First-principles data

According to PET-MAD-S 1.6 (machine-learned potential), Sr₂AsH (#123) has an atomic volume of 26 Å3/atom.

At the rigid-ion Morse (force field) level, Ba₂ZrTiO₆ (#123) (-1% (001) biaxial strain) shows an atomic volume of 14 Å3/atom.

At the PBEsol level, GaAlNAs (#156) shows an atomic volume of 16 Å3/atom.

At the rVV10 level, Al₂NP (#164) shows an atomic volume of 18 Å3/atom.

According to WC, cubic SrZrO3 (Pm-3m) (+1% biaxial strain in the (111) plane) has an atomic volume of 14 Å3/atom. As measured, unstrained SrZrO3 (Pnma) has a volume of 13.79 Å³/atom (diffraction).

At the MACE-MPA-0 (machine-learned potential) level, Pb₃SnHf₂O₉ (#123) shows an atomic volume of 14 Å3/atom.

According to PBEsol, TiAl3-type VPd₃ has an atomic volume of 14 Å3/atom. Experimentally, it has a volume of 14.34 Å³/atom (diffraction).

According to PBEsol, CaLaNi2S6 (Fm-3m) has an atomic volume of 18 Å3/atom.

According to r2SCAN, C1b AuMnSn has an atomic volume of 21 Å3/atom.

At the PBE level, LiCuCl₂ (#166) shows an atomic volume of 17 Å3/atom.

At the PET-OMat-S (machine-learned potential) level, CdMnSSe (#160) (remark: not the ground state) shows an atomic volume of 21 Å3/atom.

According to SevenNet-0 (machine-learned potential), ferroelectric LiNbO3 (R3c) (+2.4% uniaxial strain along [11-20]) has an atomic volume of 11 Å3/atom. Measurements on unstrained LiNbO3 (R3c) find a volume of 10.61 Å³/atom (293 K, diffraction).